Computed values

1. CaCu5-type Co5La: vdW-DF-C09 density of states within about 0.2 eV of the Fermi level 1.638 states/eV per atom, spin polarisation near the Fermi level -73.13 %, largest spin moment on one atom 1.366 μB [measured: ordered moment = 1.6 μB (for Co, 293 K, time-of-flight neutron powder diffraction)]
2. Si2O3H2 (#148), +2.4% axial strain in the [0001] direction: HSE06@PBE computed smallest direct gap 8.304 eV
3. zinc-blende Si0.5Ge0.5 (#216), under biaxial strain of +2.4% in the (110) plane: SCAN computed band gap 0.61 eV [measured: Si0.5Ge0.5 (alloy, amorphous): optical gap = 1.43 eV (film, hydrogenated a-Si,Ge:H, about 50 at.% Ge, magnetron sputtered, Tauc plot)]
4. AuInO (#123): r2SCAN (remark: doubtful: it relaxed to a cell whose proportions differ from the given one's by over 8%) energy of formation -0.02 eV per atom
5. YCa (#221), -1% axial strain in the [110] direction: vdW-DF-cx volume 34.0 Å³ per atom
6. WS2, sheet, -0.5% uniaxial strain along a shortest lattice vector: r2SCAN (remark: without LO-TO splitting) top optical phonon 437 cm⁻¹
7. HfZrMg2S6 (#146): PET-OMat-S (machine-learned potential) lowest optical phonon at the zone centre (negative if imaginary) 75.01 cm⁻¹
8. MoFePSb (#156): MACE-MPA-0 (machine-learned potential) elastic constant C44 74.58 GPa, Poisson's ratio (Hill average) 0.295, longitudinal speed of sound in a polycrystal 4.904 km/s, transverse speed of sound in a polycrystal 2.643 km/s, elastic Debye temperature 351.3 K
9. NbKCl6 (#216): PBE+D3(BJ) computed smallest direct gap 2.072 eV
10. InB3N4 (#12): r²SCAN+D3(BJ) density 4.054 g/cm³, mean distance to the nearest neighbour 1.555 Å, lattice constant a 28.77 Å, lattice constant b 2.625 Å, lattice constant c 4.410 Å, β of the conventional cell 90.14 °
11. Ba2ZrTiO6 (Fm-3m), at 5 GPa: PBE volume 13.6 Å³ per atom
12. CsCdF3 (Pm-3m), on the lattice of CsMgF3: HSE03 computed smallest direct gap 7.722 eV
13. Cr2CaBaO6 (#123), under biaxial strain of -3% in the (001) plane: PBEsol (remark: not the ground state) density of states within about 0.2 eV of the Fermi level 0.603 states/eV per atom, spin polarisation near the Fermi level 72.28 %, mean in-plane stress, positive in tension -8.090 GPa
14. Al3Ga2InN6 (#8), under biaxial strain of +1.2% in the (010) plane: HSE06@PBE computed smallest direct gap 2.951 eV
15. Mo2WNb (#10), under biaxial strain of -1% in the (001) plane: WC density of states within about 0.2 eV of the Fermi level 0.471 states/eV per atom, mean Fermi velocity 7.259 10⁵ m/s
16. ordered W0.5Mo0.5O2 (#187), +0.5% axial strain in the [1-100] direction: GW (G0W0 from PBEsol) computed smallest direct gap 2.046 eV
17. KS3Cl (#160): PBEsol (remark: doubtful) mean electron mass 2.27 electron masses
18. H2CdGeO4 (#6): mBJ computed smallest direct gap 3.421 eV
19. ordered Hf0.5Zr0.5Se2, two-dimensional crystal, in-plane uniaxial ε = +1.2%, ⊥ shortest lattice translation: HSEsol computed smallest direct gap 1.070 eV
20. SnZr2NbO8 (#38): PBEsol (remark: doubtful) density of states within about 0.4 eV of the Fermi level 0.210 states/eV per atom
21. Al2InScO6 (#146), under biaxial strain of -2% in the (11-20) plane: MACE-MPA-0 (machine-learned potential) (remark: without LO-TO splitting) top optical phonon 699 cm⁻¹
22. CuNi (#59): LDA largest spin moment on one atom 0.166 μB
23. Pt2SnSe6 (#164), under biaxial strain of +1% in the (0001) plane: r²SCAN+D3(BJ) strain normal to the (0001) plane -1.710 %
24. rutile TiO2 (P42/mnm): PBEsol (remark: without LO-TO splitting) top optical phonon 794 cm⁻¹ [measured: highest zone-centre phonon = 826 cm⁻¹ (rutile, Raman)]